DFT results

* C1 N2 Ta3 in Imm2, +3% (001) biaxial strain: DFT (PBEsol) mean atomic volume 11.9 A^3/atom
* Ge1 Si1 in Pmm2: PET-MAD-S 1.6 (machine-learned potential) (remark: without LO-TO splitting) maximum zone-center phonon frequency (no LO-TO splitting) 478 cm^-1; vs expt.: Si0.5Ge0.5 (diamond-type random alloy, Fd-3m): highest zone-centre phonon = 490 cm⁻¹ (film, 300 K, Raman scattering)